First-principles data

Rh2Zn6Ga in C2/m
functional: r²SCAN
unscreened plasma energy of free electrons: 5.90 eV
least unscreened plasma energy over polarisations: 4.96 eV
lowest plasmon: 15.06 eV
sunlight absorbed by an opaque piece: 38 %
daylight through a 10 nm film: 26 %
width of hyperbolic range: 0.00 eV

orthorhombic La<sub>2</sub>CuO<sub>4</sub>
functional: r²SCAN
bulk modulus: 135 GPa
experimental value: bulk modulus 112.5 GPa (orthorhombic, single crystal, 297 K, from single-crystal elastic constants, resonant ultrasound)

CeRhGe<sub>3</sub> in I4mm, No. 107
functional: r²SCAN
field gradient Vzz (Rh): -3.52 ×10²¹ V/m²
field gradient's asymmetry (Rh): 0.00

ScAg<sub>2</sub>Zn<sub>2</sub> in Cm, No. 8
functional: r²SCAN
states at the Fermi level per eV per atom of its element (Sc 3d): 0.79
states at the Fermi level per eV per atom of its element (Ag 4d): 0.036
states at the Fermi level per eV per atom of its element (Zn 3d): 0.005

GdHICl in P-3m1, No. 164
functional: HSE06
calculated band gap: 4.29 eV

Zn2AgMgBa in Imm2
functional: r²SCAN
bulk modulus: 41 GPa

ScHfRuIr in F-43m, No. 216
functional: r²SCAN
interband ε2 (0.5 eV): 61
interband ε2 (0.75 eV): 46
interband ε2 (1 eV): 38
interband ε2 (1.25 eV): 38
interband ε2 (1.5 eV): 37
interband ε2 (2 eV): 16

PtInGa in P-62m, No. 189
functional: r²SCAN
mean Bader charge (Pt): -1.32 e
mean Bader charge (In): 0.80 e
mean Bader charge (Ga): 0.52 e

Sr<sub>4</sub>PdGa<sub>3</sub> in Pmm2, No. 25
functional: r²SCAN
permittivity at 633 nm (ε1): -3.4
permittivity at 633 nm (ε2): 10

CuFeAsO<sub>6</sub> in C2/c, No. 15
functional: r2SCAN+U
calculated least direct gap: 1.34 eV

TaPt<sub>8</sub>Al<sub>2</sub> in C2/m, No. 12
functional: r²SCAN
mean Bader charge (Ta): 1.86 e
mean Bader charge (Pt): -0.78 e
mean Bader charge (Al): 2.20 e

Rb<sub>2</sub>ThUS<sub>6</sub> in P2<sub>1</sub>/c, No. 14
functional: r2SCAN+rVV10
energy of formation: -1.69 eV/atom

Cu<sub>6</sub>Zn<sub>8</sub>Al in R-3, No. 148
functional: r²SCAN
absorption of a small sphere in water (400 to 700 nm): 21 μm²/μm³
absorption of a small sphere in water (700 to 1350 nm): 3.7 μm²/μm³

NiSb<sub>3</sub>(PO<sub>4</sub>)<sub>6</sub> in R3, No. 146
functional: r2SCAN+U
other spins edge below the valence band top: 0.00 eV
other spins edge above the conduction band bottom: 2.68 eV

YCuO<sub>3</sub> in Pbcm, No. 57
functional: r²SCAN
bulk modulus: 146 GPa

IrPt<sub>2</sub>B<sub>2</sub> in C2/m, No. 12
functional: r²SCAN
density: 16.5 g/cm³

Na2SnGeO5 in P4/nmm
functional: r2SCAN shifted to the HSE06 gap
refractive index at long wavelengths: 1.74
electronic permittivity: 3.02
refractive index at 589 nm: 1.77
birefringence at long wavelengths: 0.022
birefringence at 589 nm: 0.021
Abbe number: 29

SrPtAu<sub>11</sub> in C2/m, No. 12
functional: r²SCAN
states at Fermi level with spin-orbit coupling: 0.27 per eV per atom

SrBiPtO<sub>6</sub> in P312, No. 149
functional: r²SCAN
unscreened plasma energy of free electrons: 1.30 eV
least unscreened plasma energy over polarisations: 0.88 eV
lowest plasmon: 0.87 eV
width of clear window above plasmon: 0.07 eV
sunlight absorbed by an opaque piece: 82 %
daylight through a 10 nm film: 83 %

YInS<sub>3</sub> in P2<sub>1</sub>/m, No. 11
functional: r2SCAN+rVV10
elastic constant (C44): 22.4 GPa
elastic constant (C55): 12.2 GPa
elastic constant (C66): 12.1 GPa
elastic constant (C15): 1.1 GPa
elastic constant (C25): 3.8 GPa
elastic constant (C35): 3.0 GPa

Li<sub>2</sub>UPuF<sub>8</sub> in I-4, No. 82
functional: r2SCAN+U
electrons per atom (filled shells, U 6d): 0.9
band centre from the valence band top (filled shells, U 6d): -7.63 eV
electrons per atom (filled shells, U 5f): 3.2
band centre from the valence band top (filled shells, U 5f): -0.07 eV
electrons per atom (filled shells, Pu 6d): 0.9
band centre from the valence band top (filled shells, Pu 6d): -7.64 eV

Bi<sub>4</sub>(P<sub>2</sub>Se<sub>6</sub>)<sub>3</sub> in P-1, No. 2
functional: r2SCAN+rVV10
electrons per atom (filled shells, Bi 6s): 2.0
band centre from the valence band top (filled shells, Bi 6s): -10.24 eV
electrons per atom (filled shells, Bi 6p): 2.3
electrons per atom (filled shells, P 3p): 3.0
electrons per atom (filled shells, Se 4p): 4.4
band centre from the valence band top (filled shells, Se 4p): -2.20 eV

WP<sub>2</sub>O<sub>7</sub> in Pa-3, No. 205
functional: r2SCAN+U shifted to the HSE06 gap
direct absorption at 589 nm: 0.70 per μm
efficiency of an ideal solar cell 0.5 μm thick by direct absorption: 11.8 %

Rb<sub>2</sub>RuTe<sub>3</sub>O<sub>12</sub> in R-3m, No. 166
functional: r²SCAN
hole mass (in the ab plane): 6.4 m_e
hole mass (along c): 17 m_e

HfZr<sub>3</sub>Fe<sub>4</sub> in P4/mmm, No. 123
functional: r²SCAN
electrons per atom (filled shells, Hf 5d): 3.1
band centre from the Fermi level (filled shells, Hf 5d): -2.19 eV
electrons per atom (filled shells, Zr 4d): 3.2
band centre from the Fermi level (filled shells, Zr 4d): -2.12 eV
electrons per atom (filled shells, Fe 3d): 6.9
band centre from the Fermi level (filled shells, Fe 3d): -1.53 eV

Cs2SnI3Cl in Immm
functional: r2SCAN+rVV10
field gradient Vzz (Cs): -1.27 ×10²¹ V/m²
field gradient's asymmetry (Cs): 0.33
quadrupole coupling size (Cs): 0.106 MHz
highest NQR line (Cs): 0.022 MHz
field gradient Vzz (Sn): 4.06 ×10²¹ V/m²
field gradient's asymmetry (Sn): 0.81

Zr<sub>3</sub>Pd<sub>4</sub>Sb<sub>4</sub> in I-42m, No. 121
functional: r²SCAN
distance to the next valence band: 0.00 eV

B20 FeGe in P213
functional: r²SCAN
volume: 13.2 Å³/atom
experimental value: volume 12.89 Å³/atom (diffraction)

Sr<sub>2</sub>LaAg<sub>6</sub> in P6/mmm, No. 191
functional: r²SCAN
field gradient Vzz (Sr): 0.97 ×10²¹ V/m²
field gradient's asymmetry (Sr): 0.00
quadrupole coupling size (Sr): 7.15 MHz
highest NQR line (Sr): 1.19 MHz
field gradient Vzz (La): -2.84 ×10²¹ V/m²
field gradient's asymmetry (La): 0.00

Co<sub>17</sub>Ni<sub>12</sub> in I-43m, No. 217
functional: r²SCAN
magnetisation: 1.48 T
spin polarisation at Fermi level: -72 %

Sc<sub>6</sub>RuAl in I4/mmm, No. 139
functional: r²SCAN
states at the Fermi level per eV per atom of its element (Sc 3d): 0.48
states at the Fermi level per eV per atom of its element (Ru 4d): 0.29
states at the Fermi level per eV per atom of its element (Al 3p): 0.14

Ti<sub>4</sub>WCo<sub>3</sub> in P4/mmm, No. 123
functional: r²SCAN
net moment: 0.27 μB/atom